First-principles data

Task: estimate the HSE06 hybrid DFT result for ordered Sr₀.₅Ca₀.₅F₂ (I4₁/amd).
Answer: lattice parameter a 5.652 Å, unit-cell parameter c 11.25 Å, calculated density 3.766 g cm⁻³ and average nearest-neighbour interatomic distance 2.416 Å

Task: estimate the SevenNet-0 (machine-learned potential) result for CaNiSi2 (R3m).
Answer: lowest zone-center optical phonon frequency (negative if imaginary) 134.0 cm⁻¹

Task: estimate the PET-OMat-S (machine-learned potential) result for FeSi2 (P4/mmm) (-1.6% biaxial strain in the (001) plane) (remark: without LO-TO splitting).
Answer: highest optical phonon frequency at Γ 538 cm⁻¹

Q: What does DFT (PBEsol) give for Na₂HgSe₂ (I4/mmm)?
A: The calculated lowest direct bandgap is 1.391 eV.

Task: estimate the evGW0@r2SCAN result for Ga₂Al₃P₄As (Imm2) (P = 4 GPa).
Answer: calculated VBM–CBM gap 2.1 eV

Q: What does HSEsol give for HfSc₃Co₂ (Fmm2) (remark: without LO-TO splitting)?
A: The highest optical phonon frequency at Γ is 258 cm⁻¹.

Task: estimate the PET-OMat-S (machine-learned potential) result for TiTaCN (P31m).
Answer: isotropic shear modulus μ (Hill approximation) 111.0 GPa, Hill Young's modulus E_H 286.3 GPa, elastic constant C11 348.1 GPa, elastic constant C12 182.8 GPa, elastic constant C13 113.8 GPa and elastic constant C33 529.7 GPa

Task: estimate the HSE12+SOC result for Ti₂NbMoN₄ (P-6m2).
Answer: calculated VBM–CBM gap 0.0 eV

Q: What does SevenNet-l3i5 (machine-learned potential) give for WFe₂ (Fd-3m)?
A: The lowest zone-center optical phonon frequency (negative if imaginary) is 82.22 cm⁻¹.

Q: What does HSE06 hybrid DFT give for PdSiGe (Pmn2₁)?
A: The formation energy per atom is -0.3 eV per atom.

Q: What does AFQMC give for InAl₃As₃Sb (P3m1)?
A: The cohesion energy is 3.572 eV per atom.

Q: What does r2SCAN meta-GGA give for α-GeTe (under biaxial strain of -0.8% in the (10-10) plane)?
A: The calculated lowest direct bandgap is 0.775 eV.

Task: estimate the HSE06 hybrid DFT result for Ca3SnPb2Te6 (C2/m).
Answer: calculated VBM–CBM gap 1.0 eV

Q: What does DFT (PBEsol) give for GaAgTe₄ (P2/m) (P = 1 GPa)?
A: The lowest zone-center optical phonon frequency (negative if imaginary) is 52.28 cm⁻¹.

Q: What does B3PW91 give for cubic inverse perovskite Ca₃GeO?
A: The calculated lowest direct bandgap is 0.864 eV.
In the lab, Ca3GeO (Imma) shows a band gap of 0.8 eV (powder, diffuse reflectance).

Q: What does r2SCAN meta-GGA give for Mo₂CrMn₃ (R-3m) (remark: without LO-TO splitting)?
A: The highest optical phonon frequency at Γ is 334 cm⁻¹.